Calculated properties

compound	symmetry	system	method	computed widest gap in the density of states around E_F [eV]	computed HOMO-LUMO gap [eV]	expt.
rock-salt KBr	No. 225	neutral Xe_i center, 54-atom cell	DD-RSH-CAM	6.767	6.767	undoped KBr (Fm-3m): optical gap = 6.7 eV (lowest absorption peak)